First-principles data

With DFT-r2SCAN, we obtain for AuCl4PdRb in P4/mmm a computed bandgap energy of 0.00 eV.
Calculations on MoO3W in R3c with r2SCAN+U yield a computed bandgap energy of 2.47 eV.
Calculations on BeSnP2 in I-42d with DFT-HSE06 yield a computed bandgap energy of 1.65 eV.
Calculations on LiVSe2 in P-3m1 with r2SCAN+rVV10 yield a computed bandgap energy of 0.00 eV.
Calculations on Mg4BeH4(BH4)6 in P-4 with DFT-r2SCAN yield a computed bandgap energy of 6.61 eV.
Calculations on O5U2 in Cmmm with r2SCAN+rVV10 yield a computed bandgap energy of 0.99 eV.
With DFT-r2SCAN, we obtain for ordered RhSb1.5P1.5 in R-3 a computed bandgap energy of 0.00 eV.
With DFT-HSE06, we obtain for orthorhombic InLiSe2 a computed bandgap energy of 2.64 eV. When it is measured, the band gap is 2.83 eV (298 K).
With DFT-HSE06, we obtain for Ba2NiRhO6 in Fm-3m a computed bandgap energy of 1.10 eV.
Calculations on Li2O6TeZr in R3 with DFT-HSE06 yield a computed bandgap energy of 4.90 eV. When it is measured, the band gap is 4.08 eV.
Calculations on Cu2ErIn in Fm-3m with DFT-PBE (remark: 4f levels left out) yield a computed bandgap energy of 0.00 eV.
With DFT-PBE, we obtain for ZnF2 in P-3m1 a computed bandgap energy of 4.19 eV. Experimentally, ZnF2 (P42/mnm) has a band gap of 7.0 eV.
Calculations on CaMnO6Rh2 in P63/mcm with r2SCAN+U yield a computed bandgap energy of 1.24 eV.
With DD-r2SCANH with spin-orbit coupling, we obtain for AsGaTeZn in Pmn21 a computed bandgap energy of 1.41 eV.
Calculations on LiBr·H2O in Pmma with DFT-PBE yield a computed bandgap energy of 4.31 eV.
Calculations on Ca2NbO6Rh in P21/c with DD-r2SCANH with spin-orbit coupling yield a computed bandgap energy of 1.23 eV.
Calculations on LiScSe2 in P42/mmc with r2SCAN+D4 yield a computed bandgap energy of 1.13 eV.
With HSE06+D3, we obtain for I10Nb4O5 in P2 a computed bandgap energy of 1.42 eV.
With DFT-r2SCAN, we obtain for BMnSi in Cmcm a computed bandgap energy of 0.00 eV.
Calculations on Sr2BN2Br in R-3m with DFT-PBE yield a computed bandgap energy of 2.42 eV.
Calculations on Cu2In2S4Ti in P42/mcm with DFT-HSE06 yield a computed bandgap energy of 1.58 eV.
With DFT-HSE06, we obtain for 3R-NbS2 in R3m a computed bandgap energy of 0.00 eV. Experiment gives NbS2 (P63/mmc) a band gap of 0 eV (a metal, no gap).
Calculations on F6LuTl in P-6 with DFT-HSE06 yield a computed bandgap energy of 5.12 eV.
With DD-r2SCANH with spin-orbit coupling, we obtain for O2Zr in P42/nmc a computed bandgap energy of 6.41 eV. When it is measured, the band gap is 5.8 eV (tetragonal).